DFT results

* GeNb3O6 in P63/mcm: r²SCAN modulus of elasticity in shear 58.1 GPa, elastic modulus (E) 151 GPa, Poisson coefficient 0.30, density 5.60 g cm⁻³, bulk modulus (K) 116 GPa, universal anisotropy index A^U 6.6
* Ti2FeNi in P4/mmm: r²SCAN plasma frequency 5.21 eV, rms band velocity at the Fermi level 3.87 ×10⁵ m/s, interconnect figure of merit ρλ 7.55 ×10⁻¹⁶ Ω m², min. plasma freq. 5.15 eV, maximum Drude plasma frequency 5.24 eV, ρ × λ (best axis) 7.40 ×10⁻¹⁶ Ω m²
* CmZr2F12 in C2/m: r²SCAN ΔEf -3.83 eV per atom
* TlCuPSe3 in P21/c: r²SCAN cell volume per atom 25.6 Å3/atom [expt.: volume = 24.70 Å³/atom (175 K, diffraction)]
* C14H15BrN2O in P21: r2SCAN+rVV10 modulus of elasticity in shear 5.0 GPa, elastic modulus (E) 13.0 GPa, Poisson coefficient 0.29, density 1.58 g cm⁻³, bulk modulus (K) 10.1 GPa, universal anisotropy index A^U 1.1
* CaAg2MgCl6 in R3: r2SCAN+SOC SOC-induced valence-band spin splitting 6 meV, k-linear spin-splitting coefficient of the valence band 0.07 eV Å, spin splitting of the conduction band 0.00 meV
* Sm2Rh3Ge in R-3m: r²SCAN interband contribution to ε2 at 3 eV 14, interband contribution to ε2 at 5 eV 8.5
* ScCo4B4 in P42/nmc: r²SCAN EFG tensor eigenvalue Vzz for Sc -2.37 ×10²¹ V/m², quadrupole asymmetry parameter for scandium 0.00, absolute value of the nuclear quadrupole coupling constant of scandium 12.6 MHz, maximum scandium nuclear quadrupole resonance (NQR) frequency 2.70 MHz, EFG tensor eigenvalue Vzz for Co -1.59 ×10²¹ V/m², quadrupole asymmetry parameter for cobalt 0.39
* FePt5Sb in P4/mmm: r²SCAN ΔEf -0.32 eV per atom
* SrBi2Cu2O4Te2 in I4/mmm: r2SCAN+rVV10 O 2p orbital occupancy per atom 5.0, centroid of the occupied O 2p PDOS (EF = 0) -1.98 eV, Te 5s orbital occupancy per atom 1.9, centroid of the occupied Te 5s PDOS (EF = 0) -11.28 eV, Te 5p orbital occupancy per atom 4.5, centroid of the occupied Te 5p PDOS (EF = 0) -2.82 eV
* MgGaBi in Pnma: r2SCAN+rVV10 N(EF) 0.17 per eV per atom
* BaMg9Rh2 in I41/amd: r²SCAN Ba 5p orbital occupancy per atom 6.0, centroid of the occupied Ba 5p PDOS (EF = 0) -13.87 eV, Rh 4d orbital occupancy per atom 9.0, centroid of the occupied Rh 4d PDOS (EF = 0) -1.99 eV